Computed values

We ran optB86b-vdW on Pb_{Nb} (5-fold site) in BaNb4O6 (#123) (25% Pb-doped) and found that its N(E) within ~0.4 eV of E_F is 0.165 states/eV per atom. When Lu_{Sn} in CdI2-type tin(IV) selenide (site fraction 1/9) is calculated with r2SCAN+D3(BJ), the theoretical largest energy gap near the Fermi level is 0.630 eV and the theoretical energy separation between the highest filled and lowest empty states is 0.000 eV. Measurements on undoped SnSe2 (P-3m1) find a band gap of 1.31 eV (indirect absorption edge at 5-300 K). We ran HSE on Sc3RhCu2 (10-10) (#164) (11.8 Å thick film) and found that its work function is 3.34 eV. We ran r²SCAN on SrMg2O3 (100) (#71) (6.7 Å thick film) and found that its conduction band minimum below the vacuum level is 1.82 eV. When MgHfN2 (#166) is calculated with GGA-PBEsol, the cell length a is 3.166 angstrom, the lattice constant c is 15.27 angstrom, the density is 8.677 g/cm^3, the average nearest-neighbour interatomic distance is 2.208 angstrom and the shortest interatomic distance is 2.188 angstrom. We ran r²SCAN on Ta2TiCr3P3 (#38) and found that its E_form is -0.77 eV per atom. We ran r²SCAN on Te_{Ga}^× in In2GaTe2Se (#107) (30-atom host supercell) and found that its avg. 1NN radial relaxation around the defect (+ outward, − inward) is 0.129 angstrom and its largest displacement of a host atom is 0.273 angstrom. We ran r2SCAN+rVV10 on Nb_{Ta} in TaIr (#141) (site fraction 1/18) and found that its substitutional energy is 0.15 eV. When Sc4SnBiN2 (11-20) (#187) (8.3 Å thick film) is calculated with r²SCAN, the N(E) within ~0.2 eV of E_F is 0.630 states/eV per atom. When Rb3BiS4 (#217) is calculated with revTPSS, the mean atomic volume is 33.9 Å³ per atom. When a neutral Ir vacancy (next to 12 Ir) in Ir3Ni (P4/mmm) (32-atom cell) is calculated with GGA-PBEsol, the N(E) within ~0.4 eV of E_F is 1.225 states/eV per atom. We ran r²SCAN on S_{As} in In3AlP2As2 (#35) (site fraction 1/8) and found that its substitutional energy is 0.41 eV.